Calculated properties

We ran DFT (r2SCAN) on Mg2ZnF6 (space group Cmmm) and found that its volume per atom is 11.1 Å3/atom. When monoclinic BeGa2GeN4 (space group #7) is calculated with DFT (r2SCAN), the volume per atom is 10.2 Å3/atom. When orthorhombic ordered Hf0.5Ti0.5O2 (space group #60) is calculated with DFT (r2SCAN), the volume per atom is 11.3 Å3/atom. When π-SnSe is calculated with DFT (PBEsol), the volume per atom is 26.2 Å3/atom. Experiment gives SnSe (Fm-3m) a volume of 27.27 Å³/atom (diffraction).